compound, space group, case, theory, remark, result, measured
galena (PbS), -, "(110) facet, 14.6 Å thin film", LDA, doubtful: it includes the strain energy of another functional's geometry, surface formation energy 0.60 J m⁻², -
Si₃CGe₂, P3m1, "boron incorporated on the silicon sublattice (B_Si) (next to 1 C), substitution level 1/12", PBEsol, -, ΔE_sub -0.16 eV, -
GeSi3O8, Cmmm, "neutral Si vacancy (site 2 of 2), 24-atom cell", PBEsol, "doubtful: the moment doesn't fit the electron count, so bands are partly filled on this k-mesh", total spin magnetic moment of the cell 2.975 μ_B; largest atomic spin magnetic moment 0.475 μ_B, -
AlInGa₄As₆(010) slab, Cm, 12.2 Å thin film, LDA, doubtful: it includes the strain energy of another functional's geometry, surface formation energy 0.78 J m⁻², -
Ge₅SiC₂, R3m, -, r²SCAN, -, density of electronic states g(E) within roughly 0.4 eV on either side of the Fermi level 0.101 states/eV per atom, -
3R-WS₂, R3m, "two-dimensional crystal, number of layers: 1", HSE06@PBE, -, calculated lowest direct bandgap 2.351 eV, "bulk WS2 (3R, R3m): smallest direct gap = 2.06 eV (77 K, A exciton transition energy, exciton binding not added)"
LiBiO₃, R3̄, "neutral bismuth vacancy (V_Bi), 40 atoms per supercell", r²SCAN, -, total spin magnetic moment of the cell 5 μ_B; largest atomic spin magnetic moment 0.748 μ_B, -
MgAl₃B₈, P6/mmm, -, SCAN, doubtful, density of electronic states g(E) within roughly 0.4 eV on either side of the Fermi level 0.111 states/eV per atom, -
TiSiC₂, P3m1, -, PBE, without LO-TO splitting, highest-frequency Γ mode without LO–TO splitting 806 1/cm, -
C-type Sc₂O₃, -, "neutral oxygen vacancy (V_O), 40-atom cell, Sc-rich growth conditions", PBEsol, -, formation energy 0.52 eV, -
La₂ScInO₆(010) slab, P2₁/c, 5.9 Å thin film, PBEsol, -, E_vac − E_VBM 5.39 eV, -
Ta₃V₂C₅(001) slab, Immm, 23.0 Å thin film, PBEsol, -, density of electronic states g(E) within roughly 0.2 eV on either side of the Fermi level 0.521 states/eV per atom, -
ZB GaAs(110) slab, -, 18.4 Å thin film, PBE+D3(BJ), -, EA 4.02 eV, "electron affinity = 4.07 eV (single crystal, (110) face, photoelectric threshold minus gap)"
Si₃C, Imm2, -, r²SCAN, -, cell volume per atom 14.8 Å³/atom, -
BaSi(001) slab, Cmcm, 22.5 Å thin film, PBEsol, -, work function φ 2.46 eV, -
In₆TeSe₃S₂, -, "iodine incorporated on the sulfur sublattice (I_S) in a sheet, substitution level 1/6", r2SCAN+D3(BJ), doubtful, work function φ 3.87 eV, -
V₂SnPtS₄Se₄, -, two-dimensional crystal, PBE, -, work function φ 5.60 eV, -
MgSe₂O₅, Pbcn, -, PBEsol, -, length of lattice vector a 6.839 angstrom; lattice parameter b 10.39 angstrom; cell length c 6.000 angstrom, -
CrMn2Te3, P-1, "In substituting for Cr, 1 in 4", PBEsol, -, ΔE_sub 0.36 eV, -
HfNbS4, P-3m1, -, rev-vdW-DF2, -, density of electronic states g(E) within roughly 0.4 eV on either side of the Fermi level 0.339 states/eV per atom, -
NaLiGa2Te4, I-4, "(100) surface, 10.1 Å film", HSE06@PBE, -, calculated lowest direct bandgap 2.343 eV, -
ThPd, Pnma, -, PET-MAD-S 1.6 (machine-learned potential), -, cell volume per atom 24.2 Å³/atom, volume = 24.25 Å³/atom (diffraction)
orthorhombic LaScO₃(001) slab, -, 5.6 Å thin film, PBEsol, -, surface formation energy 1.22 J m⁻², -
LaInO₃, R3̄c, -, revPBE, -, ΔH_f -2.43 eV per atom, -